Within HSE06, Pt3Zn in I4/mmm is found to have an average volume per atom of 15 Å^3/atom. Experiment gives Pt3Zn (Pm-3m) a volume of 14.75 Å³/atom (diffraction).
NbTa2W3 in P-3m1 was studied in r2SCAN+SOC, where its density of states within about 0.2 eV of the Fermi energy equals 0.785 states/eV per atom.
Within MACE-MPA-0 (machine-learned potential), PdGa in Pm-3m is found to have an average volume per atom of 15 Å^3/atom. When PdGa (P213) is measured, the volume is 14.68 Å³/atom (295 K, diffraction).
Within PBEsol, TaNbAu3 in Cmcm is found to have a lowest optical-branch frequency at the BZ center (negative for an imaginary mode) of 60.85 cm^-1.
Within PBEsol, TiTa2Nb3N6 in P3m1 is found to have a lowest optical-branch frequency at the BZ center (negative for an imaginary mode) of 73.76 cm^-1, a ρ_ph(300 K) in the ab plane of 29.02 μΩ·cm, a ρ_c (phonon-limited, 300 K) of 100.6 μΩ·cm, an electron-phonon coupling constant λ of 0.226 and a conduction-electron mean free path at 300 K of 10.38 nm.
Cs6H4IBr in C2/m was studied in r²SCAN, where its highest Gamma-point phonon wavenumber of the calculated cell equals 631.4 cm^-1 and its ΔH_mix relative to Cs3H2Br (P-3m1) and Cs3H2I (P-3m1) equals 2.368 meV/atom.
beta-MoGe2 in I4/mmm was studied in PBEsol, where its electrical resistivity at 300 K equals 32 μΩ·cm. When MoGe2 (phase not stated) is measured, the resistivity is 153 μΩ cm.
Within PBEsol, CaAl2Se4 in I422 (remark: doubtful) is found to have a hole effective mass m_h* harmonically averaged over directions of 0.613 m_e.